Computed values

| Compound | Space group | Case | Functional | Remark | Result | observed |
|---|---|---|---|---|---|---|
| SnSi2 | I4/mmm | - | PBEsol+SOC | - | total density of states (TDOS) at EF 0.472 states/eV per atom | - |
| CdZnSeTe | Pmm2 | +2% biaxial strain in the (001) plane | Stillinger-Weber (force field) | - | softest optical mode frequency at q = 0 (negative if unstable) 96.38 cm-1 | - |
| Co3PtNi3 | R3m | - | revPBE | - | magnetization M 1.0 Bohr magnetons per atom | - |
| CuZr | Pm-3m | - | RPBE | - | V/N 18 A^3/atom | - |
| cubic perovskite PbSnO3 | - | - | GGA-PBEsol | - | electron band mass 0.25 m0 | - |
| Mg2CdZnSe4 | Cm | - | r2SCANh | - | calculated Eg (direct) 2.628 eV | - |
| YGaAl2N4 | P3m1 | on the lattice of ScGaAl2N4 | B3LYP | - | calculated Eg (direct) 4.148 eV | - |
| GeSi3 | R3m | - | RPBE | - | calculated Eg (direct) 1.105 eV | - |
| monoclinic ZrO2 | - | (001) in-plane biaxial strain of +2.25%, no out-of-plane cell relaxation | GGA-PBE | - | energy relative to the unstrained structure 16.52 meV/atom; average in-plane stress (tensile positive) 9.486 GPa | - |
| PtZrSSe3 | - | sheet, +0.75% biaxial strain in its plane | HSE06@PBE | - | calculated Eg 1.3 eV | - |
| Ge3Sn | R3m | - | GGA-PBEsol | - | V/N 26 A^3/atom | - |
| MgGeO2 | Cmc21 | - | vdW-DF-cx | - | orientationally averaged effective hole mass (harmonic average) 0.899 m0 | - |
| KZnP | P63/mmc | +1% biaxial strain in the (0001) plane | PBE+D4 | - | V/N 25 A^3/atom | unstrained KZnP (P63/mmc): volume 24.48 Å³/atom (diffraction) |
| Co3Ni4Cu3 | P3m1 | biaxially strained by +2% in the (0001) plane | AM05 | - | magnetization M 0.7 Bohr magnetons per atom | - |
| Mn2Ni4ZnGe | C2/m | - | GGA-PBEsol | - | E_f -0.2 eV atom⁻¹ | - |
| Al4TeSe2S | - | nanosheet, in-plane uniaxial ε = +4%, ⊥ shortest lattice translation, other dimensions kept constant | GGA-PBEsol | doubtful | VBM depth below vacuum 5.4 eV | - |